At the r2SCAN level, LaScO3 (P3m1) (4 GPa) shows a lattice constant a of 3.675 angstrom, a lattice parameter c of 5.758 angstrom, a calculated density of 5.718 g/cm³, an average nearest-neighbor distance ⟨d_NN⟩ of 2.185 angstrom, a minimum first-shell coordination distance d_min of La of 2.326 angstrom and a maximum first-shell La–neighbour separation r_max of 2.475 angstrom. When LaScO3 (perovskite, Pnma) at ambient pressure is measured, the density is 5.786 g/cm³ (from unit-cell volume).

At the r2SCAN level, Ta5B6 (Cmmm) shows a lattice constant a of 3.144 angstrom, a unit-cell parameter b of 22.65 angstrom, a lattice parameter c of 3.287 angstrom, a calculated density of 13.76 g/cm³ and an average nearest-neighbor distance ⟨d_NN⟩ of 2.092 angstrom. Experiment gives it a = 3.139, b = 22.602, c = 3.289 Å (diffraction, on the paper's own axes).

According to PBEsol, NiCu3 (I4/mmm) has a lattice constant a of 3.560 angstrom, a lattice parameter c of 6.973 angstrom, a calculated density of 9.367 g/cm³ and an average nearest-neighbor distance ⟨d_NN⟩ of 2.492 angstrom.

According to PBEsol, CoCuAl2 (P4/mmm) (at 10 GPa) has a lattice constant a of 2.797 angstrom, a lattice parameter c of 5.828 angstrom, a calculated density of 6.427 g/cm³, an average nearest-neighbor distance ⟨d_NN⟩ of 2.434 angstrom, a minimum first-shell coordination distance d_min of Al of 2.411 angstrom and a maximum first-shell Al–neighbour separation r_max of 2.797 angstrom.

According to PBEsol, TlSbI4 (Cmmm) has a lattice constant a of 10.90 angstrom, a unit-cell parameter b of 11.06 angstrom, a lattice parameter c of 4.421 angstrom, a calculated density of 5.194 g/cm³ and an average nearest-neighbor distance ⟨d_NN⟩ of 3.056 angstrom.

At the PBE+U level, Li2MnC2O6 (P21/c) shows a lattice constant a of 5.232 angstrom, a unit-cell parameter b of 7.631 angstrom, a lattice parameter c of 8.159 angstrom and a β (conventional cell) of 112.3 deg.

At the LDA level, Fe3Ni3Se8 (C2/m) shows a lattice constant a of 11.53 angstrom, a unit-cell parameter b of 3.517 angstrom, a lattice parameter c of 11.88 angstrom, a calculated density of 7.620 g/cm³, an average nearest-neighbor distance ⟨d_NN⟩ of 2.330 angstrom and a β (conventional cell) of 118.1 deg.

At the PBE level, rock-salt HfC (Fm-3m) shows a lattice constant a of 4.652 angstrom, a calculated density of 12.57 g/cm³, an average nearest-neighbor distance ⟨d_NN⟩ of 2.326 angstrom, a minimum first-shell coordination distance d_min of C of 2.326 angstrom and a maximum first-shell C–neighbour separation r_max of 2.326 angstrom. Experiment gives it a = 4.64 Å and a density of 12.7 g/cm³ (cubic).

At the PBE level, TlTi5Se8 (C2/m) (1 GPa) shows a lattice constant a of 18.78 angstrom, a unit-cell parameter b of 3.555 angstrom, a lattice parameter c of 9.169 angstrom, a calculated density of 6.022 g/cm³, an average nearest-neighbor distance ⟨d_NN⟩ of 2.598 angstrom and a minimum first-shell coordination distance d_min of Tl of 3.455 angstrom. As measured, TlTi5Se8 (C2/m) has a = 18.773, b = 3.583, c = 9.107 Å (diffraction, on the paper's own axes).

According to PBE+U, BaCo2HfO6 (R-3c) has a lattice constant a of 5.572 angstrom and a lattice parameter c of 35.30 angstrom.

At the PBE level, Cs2AgCrCl6 (P-3m1) (under uniaxial strain of -2% in the [11-20] direction) shows a lattice constant a of 7.379 angstrom, a lattice parameter c of 6.648 angstrom, a calculated density of 3.428 g/cm³, an average nearest-neighbor distance ⟨d_NN⟩ of 2.668 angstrom, a minimum first-shell coordination distance d_min of Cl of 2.382 angstrom and a maximum first-shell Cl–neighbour separation r_max of 2.386 angstrom.

At the PBEsol level, BaCaHf2O6 (Pm) shows a lattice constant a of 4.163 angstrom, a unit-cell parameter b of 5.818 angstrom, a lattice parameter c of 5.816 angstrom, a calculated density of 7.431 g/cm³, an average nearest-neighbor distance ⟨d_NN⟩ of 2.145 angstrom and a β (conventional cell) of 90.62 deg.

According to PBEsol, Ni6AuCu2Sn3 (P-3m1) has a lattice constant a of 4.211 angstrom, a lattice parameter c of 10.40 angstrom, a calculated density of 10.73 g/cm³, an average nearest-neighbor distance ⟨d_NN⟩ of 2.540 angstrom, a minimum first-shell coordination distance d_min of Sn of 2.526 angstrom and a maximum first-shell Sn–neighbour separation r_max of 3.021 angstrom.

At the PBE+D3(BJ) level, Hf3SSe5 (P3m1) (1 GPa) shows a lattice constant a of 3.676 angstrom, a lattice parameter c of 17.78 angstrom, a calculated density of 7.677 g/cm³, an average nearest-neighbor distance ⟨d_NN⟩ of 2.630 angstrom, a minimum first-shell coordination distance d_min of Se of 2.654 angstrom and a maximum first-shell Se–neighbour separation r_max of 2.669 angstrom.

At the r2SCAN level, TiTa3Mo4 (Cmm2) shows a lattice constant a of 3.207 angstrom, a unit-cell parameter b of 4.639 angstrom, a lattice parameter c of 17.87 angstrom, a calculated density of 12.17 g/cm³, an average nearest-neighbor distance ⟨d_NN⟩ of 2.709 angstrom and a minimum first-shell coordination distance d_min of Mo of 2.670 angstrom.

According to PBE, Sr2HfZrO6 (Amm2) (12 GPa) has a lattice constant a of 8.133 angstrom, a unit-cell parameter b of 5.750 angstrom, a lattice parameter c of 5.752 angstrom, a calculated density of 6.679 g/cm³ and an average nearest-neighbor distance ⟨d_NN⟩ of 2.177 angstrom.

According to r2SCAN, HfTiMo2Si4 (Pmm2) has a lattice constant a of 3.037 angstrom, a unit-cell parameter b of 7.835 angstrom, a lattice parameter c of 5.237 angstrom, a calculated density of 7.071 g/cm³ and an average nearest-neighbor distance ⟨d_NN⟩ of 2.570 angstrom.

At the PBE level, Sr2ZrTiO6 (I4/m) shows a lattice constant a of 5.688 angstrom, a lattice parameter c of 8.162 angstrom, a calculated density of 5.161 g/cm³, an average nearest-neighbor distance ⟨d_NN⟩ of 2.125 angstrom, a minimum first-shell coordination distance d_min of Zr of 2.096 angstrom and a maximum first-shell Zr–neighbour separation r_max of 2.099 angstrom.

At the PBE level, GaB5N5P (P3m1) shows a lattice constant a of 2.780 angstrom, a lattice parameter c of 13.97 angstrom, a calculated density of 3.991 g/cm³, an average nearest-neighbor distance ⟨d_NN⟩ of 1.624 angstrom, a minimum first-shell coordination distance d_min of P of 1.812 angstrom and a maximum first-shell P–neighbour separation r_max of 1.972 angstrom.

According to PBEsol, ZrTaC2 (Pmm2) (-1.5% equibiaxial strain in (001)) has a lattice constant a of 3.169 angstrom, a unit-cell parameter b of 4.469 angstrom, a lattice parameter c of 9.755 angstrom, a calculated density of 10.68 g/cm³, an average nearest-neighbor distance ⟨d_NN⟩ of 2.231 angstrom and a minimum first-shell coordination distance d_min of C of 2.222 angstrom.

At the PBEsol level, KNbO3 (Pm) shows a lattice constant a of 4.012 angstrom, a unit-cell parameter b of 3.961 angstrom, a lattice parameter c of 4.035 angstrom, a calculated density of 4.661 g/cm³, an average nearest-neighbor distance ⟨d_NN⟩ of 2.075 angstrom and a β (conventional cell) of 90.17 deg. When KNbO3 (Pm) is measured, a = 4.046 Å (nanostructure, 298 K, diffraction, on the paper's own axes). When KNbO3 (orthorhombic, Amm2) is measured, the density is 4.617 g/cm³.

At the PBE level, SmB5P (P4mm) (under uniaxial strain of +2.4% in the [001] direction) shows a lattice constant a of 4.222 angstrom, a lattice parameter c of 4.644 angstrom, a calculated density of 4.722 g/cm³, an average nearest-neighbor distance ⟨d_NN⟩ of 1.868 angstrom, a minimum first-shell coordination distance d_min of P of 1.880 angstrom and a maximum first-shell P–neighbour separation r_max of 2.046 angstrom.

According to PBE, Hf2ZrCN2 (C2) has a lattice constant a of 5.621 angstrom, a unit-cell parameter b of 9.757 angstrom, a lattice parameter c of 5.623 angstrom, a calculated density of 11.14 g/cm³, an average nearest-neighbor distance ⟨d_NN⟩ of 2.274 angstrom and a β (conventional cell) of 109.3 deg.

At the LDA level, Sr3CdIrO6 (R-3c) (-1.6% equibiaxial strain in (0001)) shows a lattice constant a of 9.259 angstrom, a lattice parameter c of 11.71 angstrom, a calculated density of 7.607 g/cm³, an average nearest-neighbor distance ⟨d_NN⟩ of 2.151 angstrom, a minimum first-shell coordination distance d_min of O of 1.996 angstrom and a maximum first-shell O–neighbour separation r_max of 1.996 angstrom. Experiment gives unstrained Sr3CdIrO6 (R-3c) a = 9.657 Å (powder).

At the PBEsol level, Ni2TlSe2 (I4/mmm) shows a lattice constant a of 3.810 angstrom, a lattice parameter c of 13.14 angstrom, a calculated density of 8.351 g/cm³ and an average nearest-neighbor distance ⟨d_NN⟩ of 2.535 angstrom. Experimentally, it has a = 3.888, c = 13.413 Å (diffraction).

At the PBEsol level, K2RbBiCl6 (Fm-3m) shows a lattice constant a of 11.39 angstrom, a calculated density of 2.634 g/cm³, an average nearest-neighbor distance ⟨d_NN⟩ of 2.981 angstrom, a minimum first-shell coordination distance d_min of Rb of 3.016 angstrom and a maximum first-shell Rb–neighbour separation r_max of 3.016 angstrom.

According to PBE, Dy2PrFe6Ni3 (R-3m) has a lattice constant a of 5.055 angstrom and a lattice parameter c of 25.05 angstrom.

According to PBEsol, WTi3Si4 (Pmm2) (+1% equibiaxial strain in (010)) has a lattice constant a of 3.001 angstrom, a unit-cell parameter b of 8.064 angstrom, a lattice parameter c of 4.863 angstrom, a calculated density of 6.205 g/cm³, an average nearest-neighbor distance ⟨d_NN⟩ of 2.608 angstrom and a minimum first-shell coordination distance d_min of Si of 2.588 angstrom.

At the r2SCAN level, YNbCoAu (Amm2) (under uniaxial strain of +1.5% in the [001] direction) shows a lattice constant a of 3.950 angstrom, a unit-cell parameter b of 3.376 angstrom, a lattice parameter c of 11.32 angstrom, a calculated density of 9.627 g/cm³, an average nearest-neighbor distance ⟨d_NN⟩ of 2.652 angstrom and a minimum first-shell coordination distance d_min of Y of 2.639 angstrom.

At the rev-vdW-DF2 level, MoWSSe3 (P3m1) (+3% uniaxial strain along [0001]) shows a lattice constant a of 3.265 angstrom, a lattice parameter c of 13.26 angstrom, a calculated density of 7.444 g/cm³, an average nearest-neighbor distance ⟨d_NN⟩ of 2.503 angstrom, a minimum first-shell coordination distance d_min of Se of 2.541 angstrom and a maximum first-shell Se–neighbour separation r_max of 2.542 angstrom.

At the PBEsol level, Al2NP (R3m) shows a lattice constant a of 3.447 angstrom, a lattice parameter c of 17.43 angstrom, a calculated density of 2.749 g/cm³, an average nearest-neighbor distance ⟨d_NN⟩ of 2.027 angstrom, a minimum first-shell coordination distance d_min of P of 2.252 angstrom and a maximum first-shell P–neighbour separation r_max of 2.343 angstrom.

At the PBEsol level, Sc2Al2C2Si (R3m) shows a lattice constant a of 3.499 angstrom, a lattice parameter c of 31.67 angstrom, a calculated density of 2.908 g/cm³ and an average nearest-neighbor distance ⟨d_NN⟩ of 2.178 angstrom.